hybrid DFT (HSE06) gives rhombohedral SrMgSeTe (R3m) a computed smallest direct gap of 2.558 eV.
DFT (PBE) predicts that the (100) surface of alpha-MgH2 (P42/mnm) (6.8 Å film) has a computed smallest direct gap of 3.479 eV.
hybrid DFT (HSE06) gives Li3Cl2I (I4/mmm) a computed smallest direct gap of 5.992 eV.
HSE06@PBE predicts that LaYO3 (P3m1) has a computed smallest direct gap of 6.363 eV.
AM05 gives the diamond-cubic Ge(110) surface (film thickness: 6.1 Å, termination: H) a computed smallest direct gap of 1.623 eV.
DFT (r2SCAN) predicts that monoclinic SnSi3CGe3 (Cm) has a computed smallest direct gap of 0.410 eV.
PBE0@PBE predicts that the chalcopyrite AgGaS2(110) surface (4.1 Å thick film) has a computed smallest direct gap of 4.464 eV. In experiments on bulk AgGaS2 (I-42d), the band gap is 2.73 eV (direct).
revPBE gives Sc2TaNbO8 (Immm) a computed smallest direct gap of 2.250 eV.
DFT (PBEsol) predicts that the (11-20) surface of CuPt-ordered Ga2PAs (R3m) (3.9 Å film) has a computed smallest direct gap of 1.850 eV. Experimentally, GaP0.5As0.5 (alloy, F-43m) has a smallest direct gap of 2.04 eV (polycrystal, 1e+17 carriers per cm³, 300 K, electroreflectance).
DFT (PBE) predicts that the (100) surface of orthorhombic cadmium mercury sulfide (CdHgS2) (Pca2_1) (3.6 Å thick film) has a computed smallest direct gap of 1.431 eV.
HSE06@PBE gives akimotoite (MgSiO3) a computed smallest direct gap of 8.227 eV. In the lab, MgSiO3 (enstatite, Pbca) shows a band gap of 8.8 eV (300 K, normal-incidence specular reflectance).
DFT (PBEsol) predicts that cubic ReSTe (F-43m) (remark: doubtful: the gap is so narrow that the bands may be crossed or inverted) has a computed smallest direct gap of 0.710 eV.
DFT-LDA gives an isolated sheet of rhombohedral PbBrI (R3m) (2L) a computed smallest direct gap of 2.419 eV.
hybrid DFT (HSE06) gives the (001) surface of AlPO4 (P21) (4.5 Å film) a computed smallest direct gap of 7.401 eV.
HSE06@PBE predicts that the GaSb-I(110) surface (12.8 Å thick film) has a computed smallest direct gap of 1.403 eV. Experimentally, bulk GaSb (zinc blende, F-43m) has a band gap of 0.72 eV (300 K, optical absorption).
DFT (PBE) gives the (110) surface of sylvite (KCl) (6.8 Å thick film) a computed smallest direct gap of 4.069 eV. As measured, bulk KCl (Fm-3m) has a band gap of 8.7 eV (single crystal, direct).